Simulation summary

Task: estimate the hybrid DFT (HSE06) result for sodium strontium chloride (Na2SrCl4) in Cmcm.
Answer: theoretical band gap 6.39 eV

Task: estimate the r2SCAN with the gap of HSE06, with independent particles result for geikielite (MgTiO3).
Answer: 532 nm k value of the film 0.00 and refractive index n of the film at 532 nm 2.10

Q: What does r2SCAN+rVV10 give for alpha-V2O5?
A: The lattice thermal conductivity along the most conductive direction at room temperature (BTE, r2SCAN) is 10.85 W m⁻¹ K⁻¹.

Q: What does DFT (r2SCAN) give for the (111) facet of yttrium molybdenum nitride (YMoN2) in P-1 (remark: may be polar)?
A: The surface energy σ is 1.26 J m⁻².

Task: estimate the DFT (r2SCAN) result for the AcSiS3(011) surface in P2_1/c.
Answer: surface energy σ 0.42 J m⁻²

Q: What does r2SCAN+rVV10 give for indium aluminum selenide (InAlSe3) in P6_1?
A: The average volume per atom is 26.6 Å³/atom.

Q: What does DFT (r2SCAN) give for the (301) facet of strontium gallium telluride (SrGa2Te4) in I-4 (remark: perhaps lowered by a distortion)?
A: The surface energy σ is 0.37 J m⁻².

Q: What does DFT (r2SCAN) give for Zn2GeS4 in I-42m?
A: The lattice thermal conductivity along the most conductive direction at room temperature (BTE, r2SCAN) is 16.80 W m⁻¹ K⁻¹.

Experimentally, Sr2MnGaO5 (Ima2) has a volume of 13.46 Å³/atom (diffraction).
Q: What does DFT (r2SCAN) give for brownmillerite-type Sr2MnGaO5?
A: The average volume per atom is 13.3 Å³/atom.

Q: What does r2SCAN+rVV10 give for the (021) surface of MgSn2Bi2 in Cmc21?
A: The surface energy σ is 0.40 J m⁻².

Q: What does Boltzmann equation in r2SCAN give for Ga2GeSe in I-42d?
A: The κ_ph anisotropy ratio (max/min, 300 K, r2SCAN-BTE) is 1.03, the minimum principal component of κ_ph(300 K) from the BTE at the r²SCAN level is 9.62 W m⁻¹ K⁻¹, the mode-averaged phonon linewidth normalized by frequency at room temperature with the r2SCAN meta-GGA is 1.2 % and the BTE-calculated mean phonon thermal conductivity κ_ph at room temperature using the r²SCAN functional is 9.82 W m⁻¹ K⁻¹.

Q: What does r2SCAN's bands fitted to HSE06's (with spin-orbit coupling) give for strontium cerium oxide (Sr2CeO4) in Pbam?
A: The HSE06 band gap of the underlying bands, including spin–orbit coupling is 4.04 eV.

Task: estimate the DFT (r2SCAN) result for ordered In0.5Al0.5Sb in P-4m2.
Answer: net spin moment 0.00 μB/atom

Q: What does DFT (r2SCAN) give for yttrium thorium nitride (Y4ThN5) in I4/m?
A: The shear modulus μ is 114 GPa and the Young's modulus is 280 GPa.

Q: What does DFT (r2SCAN) give for the (101) surface of Ag2ZnSnTe4 in I-4?
A: The surface energy σ is 0.28 J m⁻².

Task: estimate the HSE06, on the structure from r2SCAN, of the electrons alone, at long wavelengths result for cesium barium fluoride (Cs4BaF6) in R-3c.
Answer: HSE06 birefringence 0.015 and n_HSE06 1.478